CoPtNi6 (P4/mmm, tetragonal) by EAM (force field) (remark: without LO-TO splitting) -> highest phonon wavenumber at q = 0 (without LO–TO splitting) 308 cm-1
alpha-cristobalite silicon dioxide (P41212, tetragonal) by PBEsol -> total energy with respect to the Cmce structure -6.48 meV atom⁻¹
TaW2Si6 (C2/m, monoclinic) by PBEsol -> theoretical band gap 0.00 eV
hafnium mononitride (HfN) (P63/mmc, hexagonal), initial symmetry P63/mmc by PBE -> mean atomic volume 11.6 Å³ per atom; vs observed: HfN (Fm-3m): volume 11.53 Å³/atom (diffraction)